First-principles data

| Crystal | Space group | System | Method | Remark | Result | measured |
|---|---|---|---|---|---|---|
| C₆H₁₈Br₂N₂Pd | C2/m | - | HSE06 | - | theoretical lowest direct bandgap 3.523 eV | - |
| tin(IV) oxide (SnO₂) | Pbca | - | GGA-PBEsol | - | E_f -1.72 eV atom⁻¹ | SnO2 (rutile, P42/mnm): formation enthalpy -138.8 kcal/mol |
| Ca₂RuCu₃O₆ | C2/m | - | MACE-MPA-0 (machine-learned potential) | - | compression modulus 89 GPa | - |
| NbAg₃ | P4/nmm | -1.5% uniaxial deformation along [001] | LDA | - | volume 16.2 A^3/atom | - |
| La₂YBiO₄Te₂ | Amm2 | -3% uniaxial deformation along [010] | r²SCAN | - | maximum distance from O to its first-shell neighbors 2.378 Å; avg. transverse strain εT 0.869 % | - |
| Ni4FeGa5 | P4/mmm | - | PET-OMat-S (machine-learned potential) | - | single-crystal elastic constant C44 82.40 GPa; Poisson's ratio (Voigt–Reuss–Hill average) 0.355; longitudinal sound velocity vl (polycrystalline) 5.054 km/s; vt (polycrystal) 2.396 km/s; ΘD (elastic) 347.8 K | - |
| ordered Cs₀.₇₅K₀.₂₅F | R3m | - | r²SCAN | - | volume 25.8 A^3/atom | - |
| silicon(IV) bromide (SiBr₄) | C2/c | - | HSE06+BSE | - | Eb (lowest direct exciton) 1.978 eV; lowest bright exciton energy 4.345 eV; absorption edge at α = 10 μm⁻¹ 4.239 eV; reflectance (589 nm) 8.761 %; n(589 nm) 1.841 | - |
| Rb₂TiBr₄I₂ | C2/m | - | HSE06 | - | volume 37.3 A^3/atom | - |
| Rb2ZnHgF6 | Fm-3m | - | GGA-PBEsol | - | longitudinal sound velocity vl (polycrystalline) 4.115 km/s; vt (polycrystal) 1.947 km/s; ΘD (elastic) 258.6 K | - |
| plumbic oxide (PbO₂) | Pnma | biaxial ε∥ = +1.5%, (010) plane | r²SCAN | - | energy difference ΔE with respect to the unstrained lattice 2.997 meV/atom; mean biaxial stress (tension positive) 2.632 GPa | - |
| Sc3In2Al2N7 | R3m | - | r²SCAN+D3(BJ)-ATM | - | theoretical band-gap energy 1.32 eV | - |
| Sr₃Sc₂O₆ | I4/mmm | - | MACE-MPA-0 (machine-learned potential) | - | lowest zone-center optical phonon frequency (negative if imaginary) 54.38 1/cm | - |
| Ag₄Cd₂Sn₂SOTe₆ | Cm | - | MACE-MPA-0 (machine-learned potential) | - | E_f -0.32 eV atom⁻¹ | - |
| Mn₂CoPt₂Fe₃ | Amm2 | - | r²SCAN | - | density ρ 11.31 g/cc; ⟨dNN⟩ 2.536 Å; unit-cell parameter a 4.174 Å; lattice constant b 6.000 Å; lattice constant c 8.518 Å; average of the 12 shortest interatomic distances from the Fe site 2.702 Å | - |
| TaCoRu | P6₃/mmc | - | r²SCAN | - | E_f -0.24 eV atom⁻¹ | - |
| C₃HClTe₃ | P2₁/c | external pressure of 4 GPa | HSE06+D3(BJ) | - | theoretical band-gap energy 1.10 eV | - |
| Mn₃Cd₁₁ | C2/m | - | SevenNet-l3i5 (machine-learned potential) | - | arithmetic mean of the Voigt and Reuss shear moduli 9.79 GPa; E_VRH 28.07 GPa; Poisson's ratio (Voigt–Reuss–Hill average) 0.433; longitudinal sound velocity vl (polycrystalline) 3.149 km/s; vt (polycrystal) 1.080 km/s; ΘD (elastic) 135.2 K | - |
| C12H14N4O6Zn | P-1 | at 2 GPa | HSE06+D3(BJ) | - | theoretical lowest direct bandgap 4.062 eV | - |
| Ni₃Au₂Ga₂ | C2/m | lattice parameters set to Pd₃Au₂Ga₂ values | r²SCAN | - | theoretical band-gap energy 0.00 eV | - |
| V₄C₂GaSn | P-6m2 | - | GGA-PBEsol | - | mean density of states in a window of roughly ±0.2 eV centred on EF 0.619 states/eV per atom; arithmetic mean of the Voigt and Reuss shear moduli 112.1 GPa; E_VRH 278.7 GPa; single-crystal elastic constant C11 322.3 GPa; single-crystal elastic constant C12 100.0 GPa; single-crystal elastic constant C13 119.7 GPa | - |
| SrAu₃Pb | P4/nmm | - | r²SCAN | - | mean density of states in a window of roughly ±0.2 eV centred on EF 0.392 states/eV per atom | - |
| lanthanum cobaltate (LaCoO₃) | Imma | - | r²SCAN | doubtful | volume 11.4 A^3/atom | LaCoO3 (Pm-3m): volume 11.15 Å³/atom (diffraction) |
| MnCo | Pnma | - | r²SCAN | - | compression modulus 308 GPa | - |